Simulation summary

At the DFT-LDA level, zinc-blende AlAs [F-43m] (+3% uniaxial strain along [110], other dimensions held) shows a computed minimum direct energy gap of 1.437 eV. Experiment gives unstrained AlAs (zinc blende, F-43m) a smallest direct gap of 3.03 eV (300 K).
According to SevenNet-0 (machine-learned potential), BaCdTiSe4 [P4/nbm] has a G_Hill of 8.14 GPa, a Young's modulus E in the Hill approximation of 21.33 GPa, a C11 of 30.74 GPa, a C12 of 12.32 GPa, a C13 of 11.58 GPa and a C33 of 36.24 GPa.
According to HSE06+BSE, B-Ta2O5 [C2/c] (-1.5% biaxial strain in the (001) plane, other dimensions held) has a binding energy of the first direct exciton of 0.592 eV, an optical gap (lowest bright exciton) of 4.494 eV and a n_BSE(589 nm) of 2.410. Measurements on unstrained Ta2O5 (phase not stated) find a refractive index of 2.28 (at 400 nm).
At the DFT-LDA level, orthorhombic WMoIrRh [Pmmm, No. 47] shows an average volume per atom of 14.3 Å³ per atom.
According to hybrid DFT (HSE06), rhombohedral LaCuSi2 [R-3m, No. 166] (remark: doubtful: it includes the strain energy of another functional's geometry) has a formation enthalpy of -0.50 eV per atom.
At the BEEF-vdW level, tetragonal HfPtAu2 [P4/mmm, No. 123] (remark: without LO-TO splitting) shows an ω_max(Γ) of 131 cm^-1.
At the hybrid DFT (HSE06) level, trigonal MgAu2AgAl2 [P-3m1, No. 164] shows a DOS within ~0.2 eV of E_F of 0.247 states/eV per atom.
According to PET-OMAD-S (machine-learned potential), rhombohedral Ge7S5Se2 [R-3m, No. 166] (remark: without LO-TO splitting) has an ω_max(Γ) of 244 cm^-1.
At the SevenNet-l3i5 (machine-learned potential) level, zinc-blende SiGe [F-43m, No. 216] (+1% biaxial strain in the (111) plane) shows an average volume per atom of 22.2 Å³ per atom.
At the r2SCAN+SOC level, Heusler Ru2MnGa [Fm-3m] (remark: not the ground state) shows a magnetic moment of 0.55 μB/atom.
According to DFT-LDA, trigonal PbClI [P3m1, No. 156] has a computed electronic band gap of 2.33 eV.
At the DFT (r2SCAN) level, cubic V6CoPd [Pm-3, No. 200] shows a ρ(300 K) of 110.8 μΩ·cm.
At the DFT (r2SCAN) level, monoclinic NiAgCu2 [P2/m, No. 10] shows an EPC constant λ of 0.114 and a mean free path l_e of conduction electrons at 300 K of 25.95 nm.
At the r2SCAN+D3(BJ) level, BiSCl [P3m1] shows a formation enthalpy of -0.79 eV per atom. Measurements on BiSCl (Pnma) find a formation enthalpy of -207.5 kJ/mol, or -0.7169 eV/atom (powder, 298 K, decomposition pressure measurements).
According to PET-MAD-S 1.6+D3(BJ) (machine-learned potential), CdI2-type SnSe2 has a lattice thermal conductivity at 300 K, averaged over x, y and z of 5.491 W/mK, an in-plane (⊥ c) lattice thermal conductivity at 300 K of 7.648 W/mK, a lattice thermal conductivity κ_L along c at 300 K of 1.177 W/mK and a Tr(κ_L)/3 at 300 K with zero isotopic mass variance of 5.583 W/mK. In experiments on it, the thermal conductivity is 0.9 W/(m K) (single crystal, along c, 300 K, laser flash) and the thermal conductivity is 6.9 W/(m K) (single crystal, in the basal plane, 300 K, laser flash).
According to MACE-MPA-0+D3(BJ) (machine-learned potential), orthorhombic K2Li2SnTe4 [Fmm2, No. 42] has an average volume per atom of 30.9 Å³ per atom.